Formula; Space group; System; Method; Remark; Result; expt.
Pt2NbLi; P4/mmm; -; LDA; -; volume 13.9 Å^3/atom; -
AlZnNi4Hf2; P-3m1; -; r2SCAN-L; -; volume 14.2 Å^3/atom; -
BaCaCu4O6; P21/m; -; PBEsol+DMFT; doubtful: the run may have ended in a false, metastable or unconverged electronic or spin state; "largest persistent d-electron local moment in the paramagnet 0.033 Bohr magnetons; maximum instantaneous local moment of a d shell 0.465 Bohr magnetons; quasiparticle mass enhancement 1.010"; -
Al5RhCo4; P4/mmm; -; MACE-MPA-0 (machine-learned potential); without LO-TO splitting; maximum zone-center phonon frequency (no LO-TO splitting) 368 cm-1; -
ordered Ba0.25Ca0.75Se; I4/mmm; -; PET-OMAD-S (machine-learned potential); -; bulk modulus 47 GPa; -
CoPtGeSi; P4mm; with the lattice vectors of PtTiGeSi; PBEsol; -; "average electron speed at the Fermi level 2.883 10⁵ m/s; maximum site-projected spin moment 0.099 Bohr magnetons"; -
Sn6AgNi; P3; -; PET-OMat-S (machine-learned potential); -; bulk modulus 52 GPa; -
ordered LaHg3Si0.5Ge0.5; Amm2; with the lattice vectors of La2Zn6SiGe; r2SCAN+SOC; -; calculated bandgap 0.00 eV; -
stannite-type ZnCu2SiS4; -; +0.8% (110) biaxial strain; HSE06; -; "calculated smallest valence-to-conduction band gap at the same k-point 2.521 eV; E(ε) − E(0) 1.240 meV atom⁻¹; average in-plane normal stress (+ tensile, − compressive) 1.233 GPa"; unstrained ZnCu2SiS4 (wurtz-stannite, Pmn21): smallest direct gap = 3.48 eV (single crystal, E parallel to c, extrapolated to 0 K, piezoreflectance)
Cd5Se4Te; R3m; -; PBEsol0; -; calculated bandgap 1.43 eV; CdSe0.8Te0.2 (alloy, P63mc): band gap = 1.56 eV (film, optical absorption)
AuCoBa2; R3m; with the lattice vectors of Ba2IrAu; r²SCAN; -; magnetic moment per atom 0.37 Bohr magnetons per atom; -
ordered Cd0.25Mg0.5Zn0.25S; P3m1; P3m1-ordered, unlike-pair fraction 40%; HSE06; -; volume 22.7 Å^3/atom; -
Ti3MoCu4; R-3m; -; EAM (force field); -; bulk modulus 130 GPa; -
AlGaScN3; P3m1; +5.4% shear deformation between [0001] and [11-20]; PBEsol; -; "E(ε) − E(0) 10.36 meV atom⁻¹; σ_shear 6.287 GPa"; -
Zr2La2Se7; Fd-3m; -; SevenNet-l3i5 (machine-learned potential); -; bulk modulus 67 GPa; -
Cs2InSb; P21/m; -0.5% uniaxial strain along [010]; PET-OMAD-S (machine-learned potential); -; volume 46.6 Å^3/atom; -